PtRhCuAl (space group P4₂/mmc) by PBEsol => lowest optical phonon at the zone centre (negative if imaginary) 70.23 cm⁻¹, resistivity from phonons at 300 K (in the basal plane) 10.16 μΩ cm, resistivity from phonons at 300 K (along c) 8.830 μΩ cm, electron-phonon coupling constant λ 0.118, electrons' mean free path at 300 K 22.69 nm
PtIn₂ (space group Fm3̄m), +1.5% uniaxial strain along [110] by HSE06 => lowest optical phonon at the zone centre (negative if imaginary) 131.0 cm⁻¹
VRuNi (space group P6̄m2) by r2SCAN => lowest optical phonon at the zone centre (negative if imaginary) -145.1 cm⁻¹
ordered In₀.₆Ga₀.₄P (space group I4̄m2) by PBEsol => lowest optical phonon at the zone centre (negative if imaginary) 55.53 cm⁻¹
alpha-GaN, +2% biaxial strain in the (10-10) plane by Tersoff (force field) => lowest optical phonon at the zone centre (negative if imaginary) 154.6 cm⁻¹
TeSe₂ (space group C2), +1.6% uniaxial strain along [010], other dimensions held by optPBE-vdW (remark: doubtful: it relaxed to a cell whose proportions differ from the given one's by over 8%) => lowest optical phonon at the zone centre (negative if imaginary) 96.64 cm⁻¹
SnCO₂Cl (space group C2/m) by r2SCAN => lowest optical phonon at the zone centre (negative if imaginary) 40.36 cm⁻¹, mean electronic relative permittivity 3.679, long-wavelength refractive index (mean over directions) 1.918
BaSrLa2Au8 (space group Immm) by r2SCAN => lowest optical phonon at the zone centre (negative if imaginary) 33.43 cm⁻¹
Pd₃In (space group Pm3̄m), +2% uniaxial strain along [001] by optB88-vdW => lowest optical phonon at the zone centre (negative if imaginary) 106.7 cm⁻¹
Cu₂Si (space group Fm3̄m) by PET-OMat-S (machine-learned potential) => lowest optical phonon at the zone centre (negative if imaginary) 160.1 cm⁻¹
Li3Zn (space group I4/mmm) by optB88-vdW => lowest optical phonon at the zone centre (negative if imaginary) 173.9 cm⁻¹
SrMg₂H₆ (space group P3̄1m), -2.25% biaxial strain in the (11-20) plane by vdW-DF-C09 => lowest optical phonon at the zone centre (negative if imaginary) -52.16 cm⁻¹
NbTaSi2C4 (space group P3m1), -0.8% uniaxial strain along [11-20] by PET-OMAD-S (machine-learned potential) => lowest optical phonon at the zone centre (negative if imaginary) 68.98 cm⁻¹
SrCa₂Zn (space group P4/mmm) by PET-OMat-S (machine-learned potential) => lowest optical phonon at the zone centre (negative if imaginary) 47.07 cm⁻¹
Ir₂CoNi (space group C2/m) by HSE06 => lowest optical phonon at the zone centre (negative if imaginary) 117.9 cm⁻¹
SnGe₂STe₂ (space group P3m1), at 4 GPa by PBEsol => lowest optical phonon at the zone centre (negative if imaginary) 69.77 cm⁻¹
SrMg₂Si₂O₇ (space group Imm2) by r2SCAN => lowest optical phonon at the zone centre (negative if imaginary) 118.7 cm⁻¹, mean electronic relative permittivity 2.993, long-wavelength refractive index (mean over directions) 1.730
CsPbCl3 (space group Pm-3m), on the lattice of CsYbCl3 by PBEsol+SOC => lowest optical phonon at the zone centre (negative if imaginary) -26.30 cm⁻¹
Na₃TeF (space group Pm3̄m) by r2SCAN => lowest optical phonon at the zone centre (negative if imaginary) 112.7 cm⁻¹, mean electronic relative permittivity 3.698, long-wavelength refractive index (mean over directions) 1.923, birefringence (extraordinary less ordinary index) 0.000
Al₄Sb₃Se (space group Pmm2), on the lattice of Sc4Sb3Se by SevenNet-l3i5 (machine-learned potential) => lowest optical phonon at the zone centre (negative if imaginary) -76.47 cm⁻¹
kesterite Cu₂ZnSnS₄ by PBEsol => lowest optical phonon at the zone centre (negative if imaginary) 76.97 cm⁻¹, mean lattice thermal conductivity at 300 K 12.46 W/(m K), lattice thermal conductivity across the c axis at 300 K 12.47 W/(m K), lattice thermal conductivity along the c axis at 300 K 12.44 W/(m K), mean lattice thermal conductivity at 300 K with a single isotope of each element 12.71 W/(m K); vs observed: thermal conductivity = 5.1 W/(m K) (single crystal, 295 K, 3-omega method)
La6InAgZn4 (space group I4/mmm), +2.4% uniaxial strain along [001] by PET-OMat-S (machine-learned potential) => lowest optical phonon at the zone centre (negative if imaginary) 25.89 cm⁻¹
half-Heusler MnCoTe, +1.5% uniaxial strain along [111] by PET-OMat-S (machine-learned potential) => lowest optical phonon at the zone centre (negative if imaginary) 173.7 cm⁻¹
B20 CoSi (space group P213), +1.5% uniaxial strain along [111] by r2SCAN => lowest optical phonon at the zone centre (negative if imaginary) 199.8 cm⁻¹
AlSe (space group R3̄m), on the lattice of AlTe by vdW-DF2 => lowest optical phonon at the zone centre (negative if imaginary) 66.48 cm⁻¹
KTlH₂Br₄ (space group I422) by PBEsol => lowest optical phonon at the zone centre (negative if imaginary) 29.11 cm⁻¹, mean electronic relative permittivity 3.833, long-wavelength refractive index (mean over directions) 1.958, birefringence (extraordinary less ordinary index) -0.182
CsGaTe₂ (space group C2) by r2SCAN => lowest optical phonon at the zone centre (negative if imaginary) 19.27 cm⁻¹, mean electronic relative permittivity 4.167, long-wavelength refractive index (mean over directions) 2.041
SiC (space group Amm2) by HSE06 => lowest optical phonon at the zone centre (negative if imaginary) 157.7 cm⁻¹
AgSn2 (space group Fm-3m), +0.8% biaxial strain in the (111) plane by PBEsol => lowest optical phonon at the zone centre (negative if imaginary) 93.05 cm⁻¹
ScMoN₃ (space group Ama2), +1.5% biaxial strain in the (100) plane by HSE06 => lowest optical phonon at the zone centre (negative if imaginary) 104.0 cm⁻¹
BaSr3H4N4 (space group Imm2) by PBEsol => lowest optical phonon at the zone centre (negative if imaginary) 88.55 cm⁻¹
V2Cr3 (space group I4/mmm), -1% biaxial strain in the (110) plane by PBEsol => lowest optical phonon at the zone centre (negative if imaginary) 134.8 cm⁻¹